Computed values

## 2H-silver, hexagonal close-packed starting structure
EAM (force field) results
VRH shear modulus G: 30.09 GPa
VRH-averaged elastic modulus E: 82.38 GPa
energy relative to the face-centred cubic (fcc) structure: 0.94 meV per atom
ν (Hill average): 0.369
polycrystalline longitudinal elastic wave velocity v_l: 3.733 km s⁻¹
shear sound speed (polycrystalline): 1.700 km s⁻¹
measured: Ag (Fm-3m): Young's modulus = 75.8 GPa (298 K), Poisson's ratio = 0.367 (293 K, isotropic aggregate), longitudinal speed of sound = 3.63 km/s (ultrasonic), transverse speed of sound = 1.61 km/s (isotropic); Ag (fcc, Fm-3m): shear modulus = 29 GPa

## MgGe2O4 (space group Imma, no. 74)
MACE-MPA-0 (machine-learned potential) results
VRH shear modulus G: 28.30 GPa
VRH-averaged elastic modulus E: 77.87 GPa
ν (Hill average): 0.376
polycrystalline longitudinal elastic wave velocity v_l: 5.566 km s⁻¹
shear sound speed (polycrystalline): 2.484 km s⁻¹
Debye characteristic temperature from elastic data: 363.6 K

## Fe6Co5Pt (space group Pmmm, no. 47)
SevenNet-l3i5 (machine-learned potential) results
remark: doubtful: it relaxed to a cell whose proportions differ from the given one's by over 8%
VRH shear modulus G: 46.27 GPa
VRH-averaged elastic modulus E: 124.4 GPa
ν (Hill average): 0.344
polycrystalline longitudinal elastic wave velocity v_l: 4.439 km s⁻¹
shear sound speed (polycrystalline): 2.163 km s⁻¹
Debye characteristic temperature from elastic data: 320.2 K

## omega-phase zirconium
MEAM (force field) results
VRH shear modulus G: 26.32 GPa
VRH-averaged elastic modulus E: 72.14 GPa
elastic stiffness constant C11: 154.7 GPa
elastic stiffness constant C12: 81.94 GPa
elastic stiffness constant C13: 49.26 GPa
elastic stiffness constant C33: 166.3 GPa
measured: shear modulus = 45.1 GPa (ultrasonic interferometry at 6.9-10.9 GPa), Young's modulus = 118.3 GPa (ultrasonic velocities)

## layered LiRhO2
r2SCAN meta-GGA results
VRH shear modulus G: 57.26 GPa
VRH-averaged elastic modulus E: 150.5 GPa
elastic stiffness constant C11: 274.2 GPa
elastic stiffness constant C12: 121.9 GPa
elastic stiffness constant C13: 75.12 GPa

## ordered Mg0.25Zn0.75S (space group P3m1, no. 156)
DFT (PBEsol) results
VRH shear modulus G: 27.53 GPa
VRH-averaged elastic modulus E: 73.31 GPa
elastic stiffness constant C11: 112.3 GPa
elastic stiffness constant C12: 55.72 GPa
elastic stiffness constant C13: 45.72 GPa

## SnSi5C4Ge2 (space group Cm)
SevenNet-l3i5 (machine-learned potential) results
VRH shear modulus G: 54.30 GPa
VRH-averaged elastic modulus E: 139.2 GPa
ν (Hill average): 0.282
Vickers hardness (empirical model): 8.199 GPa
polycrystalline longitudinal elastic wave velocity v_l: 6.450 km s⁻¹
shear sound speed (polycrystalline): 3.555 km s⁻¹

## CoPtAl5 (space group Cm, no. 8)
EAM (force field) results
VRH shear modulus G: 44.11 GPa
VRH-averaged elastic modulus E: 116.3 GPa
ν (Hill average): 0.319
polycrystalline longitudinal elastic wave velocity v_l: 5.212 km s⁻¹
shear sound speed (polycrystalline): 2.688 km s⁻¹
Debye characteristic temperature from elastic data: 362.4 K

## FeAl (space group Pm-3m)
EAM (force field) results
VRH shear modulus G: 38.48 GPa
VRH-averaged elastic modulus E: 99.44 GPa
elastic stiffness constant C11: 103.9 GPa
elastic stiffness constant C12: 67.58 GPa
elastic stiffness constant C44: 63.33 GPa
ν (Hill average): 0.292
measured: Young's modulus = 260 GPa

## MnSe (manganese selenide) (space group P6_3/mmc, no. 194)
PET-OMat-S (machine-learned potential) results
VRH shear modulus G: 27.61 GPa
VRH-averaged elastic modulus E: 62.53 GPa
ν (Hill average): 0.133
polycrystalline longitudinal elastic wave velocity v_l: 3.348 km s⁻¹
shear sound speed (polycrystalline): 2.179 km s⁻¹
Debye characteristic temperature from elastic data: 266.0 K
measured: MnSe (cubic, Fm-3m): Debye temperature = 360 K

## AlSb (space group F-43m)
DFT-LDA results
VRH shear modulus G: 30.53 GPa
VRH-averaged elastic modulus E: 77.54 GPa
elastic stiffness constant C11: 84.22 GPa
elastic stiffness constant C12: 42.08 GPa
elastic stiffness constant C44: 39.15 GPa
measured: shear modulus = 31.9 GPa, Young's modulus = 79.4 GPa (zincblende, isotropic polycrystal average), C11 = 88 GPa, C12 = 43.41 GPa (zinc blende, 300 K), C44 = 41.55 GPa (sphalerite, 300 K, ultrasonic wave propagation)

## ordered ZrCoAs0.5Sb0.5 (space group R3m, no. 160)
PET-OMat-S (machine-learned potential) results
VRH shear modulus G: 79.18 GPa
VRH-averaged elastic modulus E: 197.0 GPa
elastic stiffness constant C11: 228.6 GPa
elastic stiffness constant C12: 71.21 GPa
elastic stiffness constant C13: 82.25 GPa
elastic stiffness constant C33: 226.4 GPa